Simulation summary

Al<sub>4</sub>LaY (F-43m) by PET-OMat-S (machine-learned potential) -> volume per atom 21.5 Å³ per atom
ScInAl2N4 (R-3m) by PET-OMat-S+D3(BJ) (machine-learned potential) -> volume per atom 10.1 Å³ per atom
Ga<sub>3</sub>Y<sub>4</sub>Mg (P4/mmm) by DFT (r2SCAN) -> volume per atom 23.5 Å³ per atom
InCu2Ga3O6 (C2/m) by DFT (PBEsol) -> volume per atom 11.6 Å³ per atom
LaCaSi<sub>2</sub> (Amm2) by hybrid DFT (HSE06) -> volume per atom 24.6 Å³ per atom
NiAs-type IrSn (P63/mmc) by r2SCAN+SOC -> volume per atom 19.5 Å³ per atom [experiment: volume = 19.05 Å³/atom (diffraction)]
AgInSe2 (C2/m) by BEEF-vdW -> volume per atom 24.1 Å³ per atom [experiment: AgInSe2 (I-42d): volume = 27.00 Å³/atom (diffraction)]
MgPb4Se5 (R3m) by DFT (PBEsol) -> volume per atom 34.5 Å³ per atom
InNi<sub>4</sub>Sc (F-43m) by hybrid DFT (HSE06) -> volume per atom 13.3 Å³ per atom
B2AsSb (R3m), +2.4% biaxial strain in the (0001) plane by DFT (r2SCAN) -> volume per atom 16.6 Å³ per atom
Li<sub>2</sub>SnO<sub>3</sub> (lithium stannate) (Cmmm) by optB86b-vdW -> volume per atom 10.6 Å³ per atom
WC-type tantalum monocarbide by PET-OMat-S (machine-learned potential) -> volume per atom 11.6 Å³ per atom [experiment: TaC (Fm-3m): volume = 11.04 Å³/atom (diffraction)]